First-principles data

1. La4N3F3 in P2/m: GGA-PBE mean atomic volume 18 Å³/atom
2. ScAlO3 in Cm: MACE-MPA-0+D3(BJ) (machine-learned potential) mean atomic volume 11 Å³/atom; vs lab value: ScAlO3 (Pnma): volume = 9.30 Å³/atom (283 K, diffraction)
3. cubic ZrS2O6 in #205: MACE-MPA-0 (machine-learned potential) mean atomic volume 17 Å³/atom
4. bcc Mo, (001) biaxial strain, ε = +1.6%: PET-OMAD-S (machine-learned potential) mean atomic volume 16 Å³/atom; vs lab value: unstrained Mo (Im-3m): volume = 15.58 Å³/atom (diffraction)
5. trigonal YGaN2 in #156: r²SCAN mean atomic volume 15 Å³/atom
6. orthorhombic NaLaHf2O6 in #44: r²SCAN mean atomic volume 13 Å³/atom
7. monoclinic LiSbSe2 in #8, (001) biaxial strain, ε = +1.5%: PET-OMAD-S (machine-learned potential) mean atomic volume 24 Å³/atom
8. cubic ZrN2 in #225, 6 GPa: GGA-PBE mean atomic volume 12 Å³/atom
9. trigonal In2Al4NAs5 in #156: GGA-PBEsol mean atomic volume 22 Å³/atom
10. rhombohedral PbSiP2 in #160, 1 GPa: rev-vdW-DF2 mean atomic volume 25 Å³/atom
11. monoclinic TiSnS4 in #7, (001) biaxial strain, ε = +2.4%: GGA-PBEsol mean atomic volume 20 Å³/atom
12. monoclinic IrNi3GeSi3 in #6: r²SCAN mean atomic volume 13 Å³/atom